According to DFT (PBEsol), the (11-20) surface of Cu2TeSe in P-6m2 (10.1 Å film) has a work function of 4.99 eV.
As measured, In (tetragonal, In type, I4/mmm) has a work function of 4.08 eV. At the DFT (PBE) level, the (311) surface of fcc In (10.1 Å film) shows a work function of 3.84 eV.
At the AM05 level, the (110) surface of HfPdAl in F-43m (6.5 Å film) shows a work function of 3.50 eV.
According to DFT (PBEsol), the (110) surface of fcc ScH2 (5.0 Å film) has a work function of 2.32 eV.
In the lab, Sc (P63/mmc) shows a work function of 3.5 eV. According to DFT (LDA), the (0001) surface of hcp Sc in P63/mmc (20.6 Å film) has a work function of 3.60 eV.
At the optB88-vdW level, the (110) surface of Ti4AgCu in P4/mmm (4.1 Å film) shows a work function of 4.05 eV.
At the DFT (PBE) level, the (110) surface of Heusler LiAg2Sn (9.3 Å film) shows a work function of 4.08 eV.
According to DFT (PBEsol), arsenic at the selenium position (As_Se) in a sheet of WSeS (8.33% As) (remark: doubtful) has a work function of 5.25 eV.
According to DFT (PBEsol), the (11-20) surface of Ru2Ni in P-3m1 (3.9 Å film) has a work function of 4.45 eV.
At the DFT (PBE) level, the (010) surface of IrMoO5 in Amm2 (3.9 Å film) shows a work function of 5.68 eV.
At the DFT (r2SCAN) level, the (010) surface of Fe6Co5Ni in Cmmm (17.8 Å film) shows a work function of 4.87 eV.
According to vdW-DF-cx, an ultrathin sheet of TiSnS4 in P2/m (2 layers) has a work function of 6.29 eV.
At the AM05 level, the (010) surface of MgZn3O4 in Amm2 (3.9 Å film) shows a work function of 4.92 eV.
At the DFT (LDA) level, the (110) surface of L10 NiFe in P4/mmm (7.0 Å film) shows a work function of 4.69 eV.
At the DFT (PBEsol) level, the (100) surface of Pd2GeSi in Pmn2_1 (5.2 Å film) shows a work function of 4.54 eV.
At the DFT (LDA) level, the (010) surface of Hg6SeTe5 in Cm (20.5 Å film) shows a work function of 5.06 eV.